Simulation summary

Formula	Symmetry	Method	Average volume per atom [Å^3/atom]	measured
TlNi3S3	No. 148	r²SCAN+rVV10	18.3	-
Bi3Al5O12	No. 230	PBE0	11.5	-
ordered BeSnAs0.5P1.5	No. 5	DFT-HSE06	20.3	-
LiNbN2	No. 166	DFT-r2SCAN	10.4	-
Cu16Si8PoSe16S7	Pm	r²SCANh	20.0	-
PdSe2	No. 15	r²SCANh	21.1	PdSe2 (Pbca): volume 21.20 Å³/atom (diffraction)
Pm2InTe	Cmcm	DFT-r2SCAN	30.8	-
Cu2CdGeTe3S	Cm	DFT-HSE06	26.5	-
Zn15AuO12S4	No. 8	DFT-r2SCAN	13.7	-
Nb4ZnSi	No. 124	DFT-r2SCAN	16.5	-
PbMgO3	No. 161	DFT-HSE06	11.9	-
ZrNi5B2	No. 11	DFT-r2SCAN	10.4	-
BiGeTe3	No. 148	HSE06+D3	31.3	-
Ca3Au2Bi2	No. 65	DFT-r2SCAN	26.9	-
BaZn2Si2O7	No. 63	DFT-r2SCAN	14.0	BaZn2Si2O7 (Cmc21): volume 13.93 Å³/atom (diffraction)
Sc2Zr3N4	No. 12	r²SCAN+rVV10	13.1	-